Simulation summary

1. In2GaPSb2 (No. 12): SCAN N(E) within ~0.4 eV of E_F 0.330 states/eV per atom
2. chalcopyrite MgSiN2 (No. 122), under uniaxial strain of -2.25% in the [110] direction: GLLB-SC computed min. direct gap 6.631 eV [experiment: MgSiN2 (Pna21): smallest direct gap 6.35 eV (film, optical transmittance)]
3. Co2Si (No. 194), pressure: 8 GPa: DFT-PBEsol N(E) within ~0.2 eV of E_F 0.842 states/eV per atom
4. Pd3PtGe2Ga2 (Pm): DFT-PBEsol calculated density 10.62 g/cm^3, mean nearest-neighbor separation 2.492 Å, lattice parameter a 5.761 Å, lattice constant b 3.413 Å, cell parameter along the c axis 6.358 Å, β (conventional cell) 90.05 degrees
5. BiSbSe3, two-dimensional (2D) nanosheet, under an in-plane biaxial strain of +2.4%: DFT-PBE E_vac − E_VBM 5.85 eV
6. KY2AgO4 (No. 12), ε_biax = -2.4% in the (010) plane: DFT-PBEsol lattice parameter a 11.50 Å, lattice constant b 3.483 Å, cell parameter along the c axis 5.824 Å, calculated density 5.624 g/cm^3, mean nearest-neighbor separation 2.314 Å, minimum distance from Ag to its nearest neighbors 2.563 Å
7. CdZn2Sb2 (No. 164): LAK N(E) within ~0.2 eV of E_F 0.217 states/eV per atom
8. beta-Ta (No. 136): PW91 computed E_gap 0.00 eV [experiment: Ta (phase not stated): band gap 0 eV (a metal, no gap)]
9. LiCaSn2 (F-43m): DFT (LDA) (remark: doubtful: it includes the strain energy of another functional's geometry) enthalpy of formation -0.33 eV/atom
10. WMoSe3Te (P3m1), -2.4% biaxial strain in the (0001) plane: PET-OMAD-S+D3(BJ) (machine-learned potential) energy difference ΔE with respect to the unstrained lattice 16.51 meV/atom, ⟨σ_∥⟩ (tension positive) -5.765 GPa
11. Mg2HfSnO6 (No. 87): DFT-PBE computed min. direct gap 2.142 eV
12. TiVO4 (No. 47), -1.5% biaxial strain parallel to (001), zero out-of-plane strain: DFT-PBE mean nearest-neighbor separation 1.923 Å, minimum distance from Ti to its nearest neighbors 1.913 Å, distance from Ti to its farthest first-shell neighbor 2.000 Å